First-principles data

crystal, symmetry, system, theory, remark, result, experiment
Cs2LiSbI6, "Fm-3m, cubic", +0.75% isotropic strain within the (001) plane, DFT-r2SCAN, -, electron band mass 0.37 m0, -
CuPt-ordered InGaAs2, "R3m, rhombohedral", +1.2% isotropic strain within the (0001) plane, DFT (LDA), -, mean atomic volume 25.4 Å^3/atom, -
Rb2Au2I5Cl, Cm, -1% biaxial strain in the (100) plane, DFT-r2SCAN, -, hole effective mass m_h* harmonically averaged over directions 0.300 m0; elastic strain energy 0.937 meV atom⁻¹; average of the two in-plane principal stresses (tension taken as positive) -0.346 GPa, -
lead dibromide, "Pnma, orthorhombic", +2% strain applied along the [100] axis, rev-vdW-DF2, -, mean atomic volume 36.8 Å^3/atom, -
LaBiAl2O6, "R32, rhombohedral", external pressure of 7.5 GPa, DFT-PBEsol, -, mean atomic volume 10.4 Å^3/atom, -
Sc2Mo4Al3C3, "Cmcm, orthorhombic", -, DFT-r2SCAN, -, electronic DOS in a window of about ±0.4 eV centered on the Fermi energy 0.550 states/eV per atom, -
yttrium orthoniobate, "Cmmm, orthorhombic", -, DFT-r2SCAN, -, calculated electronic band gap 2.72 eV, "YNbO4 (monoclinic fergusonite, C2/c): band gap 4.55 eV (powder, UV-vis diffuse reflectance)"
Sn2PtSe6, "P-3m1, trigonal", "uniaxial ε_[11-20] = +2.4%, ε_⊥ = 0", PBE+D3(BJ), -, elastic strain energy 4.440 meV atom⁻¹; uniaxial stress σ (positive in tension) 2.671 GPa, -
silicon dioxide, "Pccn, orthorhombic", -, DFT-r2SCAN, doubtful, hole effective mass m_h* harmonically averaged over directions 2.284 m0, -
Pt3SSe5, "P3m1, trigonal", -, rev-vdW-DF2, -, mean atomic volume 20.0 Å^3/atom, -
ScGaN2, "P-4m2, tetragonal", "uniaxial ε_[100] = +4.5%, ε_⊥ = 0", DFT (LDA), -, electron band mass 0.31 m0, -
gamma-Nb4N3, -, "-2.4% (001) biaxial strain, out-of-plane dimension fixed", DFT-PBE, -, electronic DOS in a window of about ±0.2 eV centered on the Fermi energy 0.360 states/eV per atom, -
ScNiBi, "F-43m, cubic", in the ScNiSb lattice, DFT (LDA), -, largest atomic spin magnetic moment 0.000 μB, -
Cs4SnPb3Br12, "Im-3m, cubic", -, DFT-r2SCAN, -, hole effective mass m_h* harmonically averaged over directions 0.148 m0, -
Mg6CdZnSe8, "Cmmm, orthorhombic", -0.5% isotropic strain within the (100) plane, HSE06@PBE, -, calculated electronic band gap 1.17 eV, -
zinc-blende ZnSe, "F-43m, cubic", -, MS2, without LO-TO splitting, highest-frequency Γ mode without LO–TO splitting 208 1/cm, "highest zone-centre phonon 205 cm⁻¹ (zinc blende, powder, 300 K, Raman scattering)"
Al2NP, "P3m1, trigonal", -1% isotropic strain within the (0001) plane, B3LYP, -, calculated electronic band gap 0.85 eV, -
AlB2N3, "Cmc2_1, orthorhombic", -1.6% isotropic strain within the (010) plane, DFT-PBE, -, mean atomic volume 7.2 Å^3/atom, -
CdZn3O4, "Cm, monoclinic", external pressure of 4 GPa, DFT-PBE, -, longest Zn–neighbour distance in the first coordination sphere 2.036 Å; volume change -3.182 %, -
CdBe4S5, "R3m, rhombohedral", -, PW91, -, mean atomic volume 16.4 Å^3/atom, -
PtCu4Al2, "R3m, rhombohedral", -0.8% strain applied along the [0001] axis, DFT-PBEsol, -, a 2.710 Å; unit-cell edge length c 43.30 Å; D_calc 9.101 g/cm3; mean NN distance 2.526 Å; shortest Pt–X distance (X in the first shell) 2.630 Å; longest Pt–neighbour distance in the first coordination sphere 2.710 Å, -
MgZn2O3, "Imm2, orthorhombic", external pressure of 20 GPa, DFT-PBE, -, hole effective mass m_h* harmonically averaged over directions 0.748 m0, -
copper aluminum telluride, "P3m1, trigonal", -2% isotropic strain within the (0001) plane, PET-OMAD-S (machine-learned potential), -, elastic strain energy 8.016 meV atom⁻¹; average of the two in-plane principal stresses (tension taken as positive) -2.362 GPa, -
Lu, P63/mmc, -, DFT-r2SCAN, -, electronic DOS in a window of about ±0.2 eV centered on the Fermi energy 1.643 states/eV per atom; mean Fermi speed 3.030 10⁵ m/s, -
GdIr4Ge2, "P4_2/mnm, tetragonal", -, PBE+U, -, formation energy -0.52 eV atom⁻¹, -
MoMnN, "P2/c, monoclinic", -, PET-OMat-S (machine-learned potential), -, shear sound speed (polycrystalline) 3.283 km/s; θ_D from elastic constants 487.5 K, -
Fe4O3F5, "Amm2, orthorhombic", -, SevenNet-l3i5 (machine-learned potential), -, mean atomic volume 11.8 Å^3/atom, -
CsKHfF6, P3m1, +1.2% biaxial strain in the (0001) plane, DFT-PBE, -, elastic strain energy 0.775 meV atom⁻¹; average of the two in-plane principal stresses (tension taken as positive) 0.527 GPa, -
cubic germanium monotelluride, -, -, rev-vdW-DF2, -, mean atomic volume 28.0 Å^3/atom, volume 27.16 Å³/atom (diffraction)
SnGe2SiO8, "C2/m, monoclinic", +0.5% isotropic strain within the (001) plane, MS2, -, hole effective mass m_h* harmonically averaged over directions 1.410 m0, -
Sn3SiGe5C9, "P31m, trigonal", -1% isotropic strain within the (0001) plane, DFT-PBEsol, -, mean atomic volume 12.8 Å^3/atom, -
SbB5N6, "Amm2, orthorhombic", -, PBE+D3(BJ), -, mean atomic volume 10.5 Å^3/atom, -